Simulation summary

Within MACE-MPA-0 (machine-learned potential), EuMg$_5$ (space group No. 12) (remark: doubtful: it relaxed to a cell whose proportions differ from the given one's by over 8%) is found to have an incompressibility of 29 GPa.
CdPtF$_6$ (space group No. 163) (fixed ZnPtF$_6$ cell) was studied in hybrid DFT (HSE06), where its computed direct gap E$_g$,dir equals 4.660 eV.
Within BEEF-vdW, Mn$_4$FeRu$_3$Ni$_4$In$_4$ (space group No. 215) is found to have a density of states within about 0.4 eV of the Fermi energy of 0.877 states/eV per atom, a spin polarisation in the vicinity of the Fermi level of 14.43 % and a maximum local spin moment of 3.369 Bohr magnetons.
Within DFT (PBEsol), tantalum trialuminide (TaAl$_3$) (space group No. 225) is found to have a heat of formation of 0.23 eV per atom. Measurements on TaAl3 (I4/mmm) find a formation enthalpy of -95.3 kJ/mol (298 K, Knudsen effusion mass spectrometry).
Within DFT (r2SCAN), dinickel germanide (Ni$_2$Ge) (space group No. 129) ((001) biaxial strain, ε = -1%) is found to have a computed band-gap energy of 0.00 eV.
Bi$_2$OS$_2$ (space group No. 129) was studied in r2SCAN+D3(BJ), where its harmonic average of the effective mass of holes over crystal directions equals 0.178 mₑ, its polycrystalline shear modulus in the Voigt-Reuss-Hill approximation equals 30.73 GPa, its Young's modulus (Voigt–Reuss–Hill average) equals 80.61 GPa, its second-order elastic constant C$_{11}$ equals 147.6 GPa and its second-order elastic constant C$_{12}$ equals 78.31 GPa.
Within DFT (PBEsol), CuMo8 (space group I4/mmm) (on the lattice of TiMo8) is found to have an incompressibility of 236 GPa.
Zn$_6$SnSSe$_6$ (space group No. 160) was studied in DFT (PBEsol), where its harmonic average of the effective mass of holes over crystal directions equals 0.858 mₑ.
Within hybrid DFT (HSE06), NpAl$_3$ (space group No. 221) is found to have a maximum local spin moment of 3.388 Bohr magnetons. As measured, it has an ordered moment of 1.3 μB (for Np, roughly, at a low temperature, by neutron diffraction and Mössbauer spectroscopy, on a polycrystal).
Al$_2$GaN$_2$As (space group No. 107) was studied in DFT-LDA (remark: doubtful: it includes the strain energy of another functional's geometry), where its heat of formation equals -0.42 eV per atom.
Within hybrid DFT (HSE06), Li$_2$Ba$_2$SbBi (space group No. 187) (applied [0001]–[11$\bar{2}$0] shear of +4.5%) (remark: doubtful) is found to have an electron effective mass of 0.35 mₑ.
Within r2SCAN+D3(BJ), C$_4$H$_5$BrN$_2$O (space group No. 2) (under 3 GPa) is found to have a lowest ω$_{opt}$(Γ) (< 0 if imaginary) of -69.13 cm^-1.